Calculated properties

When monoclinic NaMn2O3 (C2/m) is calculated with DFT (r2SCAN), the largest site-resolved magnetic moment is 4.10 Bohr magnetons, the J_s is 0.00 T, the abs((N_↑ − N_↓)/(N_↑ + N_↓)) at E_F is 0.0 % and the lowest energy among non-FM spin configurations, referenced to FM is -46.5 meV per magnetic atom.
When tetragonal NaTiSb (P4/nmm) is calculated with DFT (r2SCAN), the largest site-resolved magnetic moment is 1.35 Bohr magnetons, the J_s is 0.00 T, the abs((N_↑ − N_↓)/(N_↑ + N_↓)) at E_F is 0.0 % and the lowest energy among non-FM spin configurations, referenced to FM is -6 meV per magnetic atom.
We ran PBE+U on PbFe2F6 (C2/c) (remark: the magnetic order is undecided) and found that its largest site-resolved magnetic moment is 3.42 Bohr magnetons, its J_s is 0.00 T and its lowest energy among non-FM spin configurations, referenced to FM is 0.0 meV per magnetic atom.
We ran DFT (PBE) on tetragonal Sr2FeO3Cl (P4/nmm) and found that its largest site-resolved magnetic moment is 3.35 Bohr magnetons, its J_s is 0.00 T and its lowest energy among non-FM spin configurations, referenced to FM is -245 meV per magnetic atom. In experiments on Sr2FeO3Cl (P4/nmm), the ordered moment is 3.93 μB (for Fe, at 4 K, by neutron diffraction, on a powder).